With MACE-MPA-0+D3(BJ) (machine-learned potential), we obtain for Ga3BP4 (space group P-4m2) (+2.25% biaxial strain in the (001) plane, other dimensions held) a softest optical mode frequency at q = 0 (negative if unstable) of 82.16 cm⁻¹. When unstrained MoP (P-6m2) is measured, the highest zone-centre phonon is 409 cm⁻¹ (single crystal, Raman at room temperature). Calculations on WC-type MoP (biaxially strained by +3% in the (11-20) plane, cell otherwise fixed) with HSE03 (remark: without LO-TO splitting) yield a highest Γ-point phonon frequency of 385 cm⁻¹. With DFT (r2SCAN), we obtain for YZnSn$_{2}$ (space group P4/nmm, No. 129) an atomic volume of 23 A^3/atom. With DFT (LDA), we obtain for Sr$_{4}$In$_{6}$O$_{12}$Te (space group I-43m, No. 217) (remark: doubtful: it includes the strain energy of another functional's geometry) an E$_{f}$ of -2.0 eV atom⁻¹. With DFT-PBEsol, we obtain for ScCu$_{2}$GaO$_{4}$ (space group P-3m1, No. 164) (remark: without LO-TO splitting) a highest Γ-point phonon frequency of 744 cm⁻¹. Calculations on CoIrGe$_{2}$ (space group Pmn2$_{1}$, No. 31) (under uniaxial strain of -2% in the [010] direction) with DFT (r2SCAN) yield an atomic volume of 14 A^3/atom. With hybrid DFT (HSE06), we obtain for Hf3Rh2Cu (space group P4/mmm) an atomic volume of 17 A^3/atom. With MACE-MPA-0 (machine-learned potential), we obtain for BaRhCu$_{2}$ (space group R-3m, No. 166) a G$_{VRH}$ of 20.36 GPa, an E$_{VRH}$ of 54.65 GPa, an elastic stiffness coefficient c$_{11}$ of 135.1 GPa, an elastic stiffness coefficient c$_{12}$ of 67.13 GPa, an elastic stiffness coefficient c$_{13}$ of 17.38 GPa and an elastic stiffness coefficient c$_{33}$ of 81.41 GPa. With DFT-PBEsol, we obtain for PdCuSb$_{2}$ (space group P-3m1, No. 164) (remark: doubtful) an average Fermi velocity of 7.055 10⁵ m/s. Calculations on Hf2In2N (space group R-3m) with DFT-PBEsol yield a resistivity ρ at 300 K of 21 μΩ-cm. Calculations on ZrTaSnS$_{6}$ (space group P3m1, No. 156) (at 1 GPa) with HSE06+D3(BJ) yield a near-Fermi-level density of states (DOS, window half-width ≈ 0.2 eV) of 0.222 states/eV per atom. Calculations on MgCd$_{2}$S$_{2}$Se (space group I-4m2, No. 119) (biaxially strained by +2.4% in the (001) plane, cell otherwise fixed) with DFT (r2SCAN) yield an elastic strain energy of 10.00 meV/atom and a ⟨σ$_{∥}$⟩ (tension positive) of 2.691 GPa.